DFT results

Task: estimate the vdW-DF-cx result for NiMo [Pm-3m].
Answer: D(E) averaged from about 0.2 eV below to about 0.2 eV above E_F 1.543 states/eV per atom and average Fermi velocity 3.357 10⁵ m/s

Task: estimate the LDA result for TiSe2 [No. 164] (same cell size and shape as SnSe2).
Answer: compression modulus 13 GPa

Task: estimate the PBE result for Ni3CoGe2Si2 [No. 6].
Answer: distance from germanium to the closest atom in its first coordination shell 2.326 angstrom and longest Ge bond length in the first coordination shell 2.715 angstrom

Q: What does PBEsol0 give for 10H-ZnS [No. 186]?
A: The calculated E_g^dir is 3.788 eV.
Experimentally, ZnS (β, F-43m) has a band gap of 3.6 eV (0 K).

Q: What does PBE give for Ti2Si3C3Sn2 [R3m]?
A: The atomic volume is 16 Å³/atom.

Q: What does PBE give for Sn2NiCu3Ag2 [No. 38] (biaxially strained by -2% in the (001) plane)?
A: The D(E) averaged from about 0.2 eV below to about 0.2 eV above E_F is 0.372 states/eV per atom.

Task: estimate the PBEsol result for SnMg2O3 [No. 164].
Answer: E_form -2.1 eV/atom

Q: What does PBEsol give for Ti3C2Ge [P63/mmc]?
A: The density is 5.535 g/cc, the avg. NN distance r_NN is 2.201 angstrom, the a is 3.065 angstrom, the lattice parameter c is 17.71 angstrom and the average nearest-neighbor distance at the 6-coordinate Ge site is 2.730 angstrom.
As measured, Ti3C2Ge (P63/mmc) has a density of 5.55 g/cm³ and a = 3.07, c = 17.76 Å.

Q: What does PBE give for ZnTiO3 [Pna21] (+3% biaxial strain in the (001) plane, other dimensions held)?
A: The lowest Γ-point phonon frequency excluding acoustic modes (imaginary reported as negative) is 70.01 cm⁻¹.

Q: What does RPBE give for wurtzite GaN [No. 186] (shear strain of +1.8% between the [0001] and [11-20] directions)?
A: The strain-induced change in total energy is 0.976 meV per atom and the shearing stress (τ) is 1.426 GPa.

Q: What does optB88-vdW give for K2CoI4 [P21/m] (-0.8% biaxial strain in the (001) plane)?
A: The maximum spin magnetic moment on a single atom is 2.324 μB.

Task: estimate the PET-OMat-S (machine-learned potential) result for SnSi3O8 [No. 12] (uniaxially strained by -1% along [010]).
Answer: strain-induced change in total energy 1.387 meV per atom and σ (uniaxial, tension positive) -4.878 GPa

Task: estimate the r2SCAN+D3(BJ) result for Al4PN3 [No. 215].
Answer: compression modulus 167 GPa

Task: estimate the PBEsol result for Ba2YNbO6 [Fm-3m] (-2% biaxial strain in the (111) plane) (remark: doubtful).
Answer: directional harmonic mean hole mass ⟨1/m_h*⟩⁻¹ 1.427 mₑ

Task: estimate the rev-vdW-DF2 result for MoWS2Te2 [No. 156] (uniaxially strained by -0.8% along [1-100]).
Answer: average strain perpendicular to the loading direction 0.165 %

Task: estimate the optB88-vdW result for AlIn3N4 [No. 6] (+1.5% biaxial strain parallel to (100), zero out-of-plane strain).
Answer: directional harmonic mean hole mass ⟨1/m_h*⟩⁻¹ 0.160 mₑ

Task: estimate the PET-MAD-S 1.6 (machine-learned potential) result for HfZrO4 [No. 115] (biaxially strained by -1% in the (001) plane).
Answer: atomic volume 11 Å³/atom

Q: What does HSE06 give for Zr2BaPbO6 [No. 123] (uniaxially strained by -2% along [100])?
A: The calculated bandgap energy is 4.5 eV.

Q: What does rVV10 give for Zr2InS3 [P-3m1]?
A: The calculated bandgap energy is 0.0 eV.

Task: estimate the LDA result for InAl2P2As [P3m1].
Answer: calculated bandgap energy 0.6 eV

Q: What does LDA give for GaHg2Ni3 [No. 123] (uniaxial ε_[110] = +1.5%, ε_⊥ = 0)?
A: The D(E) averaged from about 0.2 eV below to about 0.2 eV above E_F is 0.580 states/eV per atom.

Q: What does PBE give for MnLiPO4 [No. 62] (+2.4% biaxial strain parallel to (001), zero out-of-plane strain)?
A: The avg. NN distance r_NN is 1.735 angstrom, the distance from phosphorus to the closest atom in its first coordination shell is 1.542 angstrom and the longest P bond length in the first coordination shell is 1.577 angstrom.

Task: estimate the PBEsol result for Li2HOI [No. 62].
Answer: a 10.38 angstrom, cell length b 5.554 angstrom, lattice parameter c 6.476 angstrom, density 2.809 g/cc and avg. NN distance r_NN 1.679 angstrom
Experimentally, it has a = 10.339, b = 5.567, c = 6.643 Å (diffraction, on the paper's own axes).

Q: What does Tersoff (force field) give for Ge7Si [No. 156] (biaxially strained by +0.5% in the (0001) plane)?
A: The strain-induced change in total energy is 0.663 meV per atom and the average in-plane stress (tensile positive) is 0.936 GPa.